compound	symmetry	system	method	remark	result	experimental value
NiCo5Ge3	P63/mcm	-	PET-OMat-S (machine-learned potential)	without LO-TO splitting	highest zone-center phonon 315 cm-1	-
Sr4AuIn3	Pmm2	-	HSE12	-	calculated band gap 0.00 eV	-
ZrNi3Ge4	Pm	-	MACE-MPA-0 (machine-learned potential)	-	lowest optical phonon at the zone centre (negative if imaginary) 64.93 cm⁻¹	-
CdH12TeO9	R3	on the lattice of MgH12TeO9	HSE	-	calculated smallest direct gap 5.950 eV	-
TiMo2S6	Cm	+1% biaxial strain in the (100) plane	rev-vdW-DF2	-	density of states within about 0.2 eV of the Fermi level 0.410 states/eV per atom; energy relative to the unstrained cell 1.185 meV/atom; mean in-plane stress, positive in tension 1.139 GPa	-
CrTi3C2N2	P3m1	-	WC	doubtful: it includes the strain energy of another functional's geometry	formation energy -0.80 eV/atom	-
TaNi2B4	Immm	at 4.5 GPa	GGA-PBEsol	-	volume 8.4 Å³/atom	-
Zn4GeSb3	Pm-3m	-	MN12-SX	doubtful	density of states within about 0.2 eV of the Fermi level 0.366 states/eV per atom	-
Ta8Co3NiAl12	R-3m	at 5 GPa	r²SCAN	-	density of states within about 0.4 eV of the Fermi level 0.681 states/eV per atom	-
Ge2O3	Pnma	-	rev-vdW-DF2	-	volume 12.4 Å³/atom	-
Mg5RhAg	P4/mmm	-	HSE	without LO-TO splitting	highest zone-center phonon 300 cm-1	-
Cs2MoI3Br3	P-3m1	-	PET-OMat-S (machine-learned potential)	-	volume 42.6 Å³/atom	-
bismuth oxyselenide	I4/mmm	-	GGA-PBEsol	-	hole mass (harmonic mean over directions) 0.586 m_e; median energy of the optical transitions 3.643 eV	hole mass 0.3 m_e (single crystal, transverse, ARPES)
rhombohedral bismuth	-	+2% biaxial strain in the (10-10) plane	WC	-	volume 35.4 Å³/atom	unstrained Bi (R-3m): volume 35.07 Å³/atom (78 K, diffraction)
ordered Ta0.5Nb0.5Co2	P-3m1	P-3m1 order with 38% unlike pairs	MACE-MPA-0 (machine-learned potential)	-	volume 12.8 Å³/atom	-
SrCaPb	Pnma	-	GGA-PBEsol	-	volume 34.6 Å³/atom	volume 35.84 Å³/atom (diffraction)